Calculated properties

Formula  Symmetry  System  Method  Calculated VBM–CBM gap [eV]  measured
HfCdBr6  R3  -  PBE0@PBE  4.88  -
ordered Si0.5Ge0.5  Cm  -  DFT (PBE)  0.00  Si0.5Ge0.5 (alloy, amorphous): optical gap = 1.45 eV (film, hydrogenated a-Si,Ge:H, about 50 at.% Ge, glow discharge, Tauc plot)
8H-ZnS  -  -1.5% biaxial strain in the (10-10) plane  DFT-LDA  1.85  unstrained ZnS (8H, P63mc): band gap = 3.83 eV
TaSbO5  I4mm  -  HSE06@PBE  3.61  -
ordered W0.5Mo0.5  C2/m  +1.5% uniaxial strain along [010]  WC  0.00  -
MgZn2-type Os2Sc  -  +1.5% uniaxial strain along [1-100]  DFT (PBE)  0.00  unstrained Os2Sc (P63/mmc): band gap = 0 eV (a metal, no gap)
chalcopyrite GaCuS2  I-42d  -  mBJ  1.64  band gap = 2.4 eV
anatase-type ZrO2  I41/amd  +1% uniaxial strain along [001]  HSE06@PBE  5.94  ZrO2 (phase not stated): band gap = 5.8 eV (gate oxide)
InSc4YN6  Cm  +1% biaxial strain in the (100) plane  HSE06 hybrid DFT  1.50  -
InGaO3  Pnma  -  DFT-LDA  1.40  InGaO3 (β-Ga2O3 type, C2/m): band gap = 3.3 eV (approximate)
SrPbNb2O6  P4/mmm  -  r2SCAN meta-GGA  0.00  -
alpha-Sn2P2O7  -  -  HSE06@PBE  4.22  -
cubic GaP  -  on the lattice of AlP  HSE06@PBE  2.28  unstrained GaP (zincblende, F-43m): band gap = 2.25 eV (indirect)
GeSi3C3Sn  P3m1  at 9 GPa  DFT-LDA  0.00  -
VZr2HfN4  Pmm2  -  r2SCAN meta-GGA  0.00  -
bcc Cs  -  +1.5% biaxial strain in the (111) plane  DFT-LDA  0.00  unstrained Cs (bcc, Im-3m): band gap = 0 eV (a metal, no gap)
CuS  -  2D form, on the lattice of FeS  HSE06 hybrid DFT  0.00  -
MoWS2Se2  Pm  +3% uniaxial strain along [100]  DFT-LDA  0.68  MoWS2Se2 (alloy, P63/mmc): optical gap = 1.74 eV (nanostructure, UV-Vis absorbance)
B2 MnNi  -  at 5 GPa  rSCAN  0.00  MnNi (L1_0, P4/mmm) at ambient pressure: band gap = 0 eV (a metal, no gap)
Al6NbTi  Cmmm  -1.5% uniaxial strain along [100], other dimensions held  DFT (PBEsol)  0.00  -
rutile SnO2  -  +1% biaxial strain in the (001) plane  HSE06@PBE  2.90  unstrained SnO2 (P42/mnm): band gap = 3.6 eV (300 K, optical)
HfTaSe4  P2/m  -  rSCAN  0.00  -
TiSiC2  P63mc  +3.38% shear strain between [1-100] and [0001]  DFT (PBE)  1.02  -
AuLa2Ge3Si3  Amm2  -  DFT (PBE)  0.00  -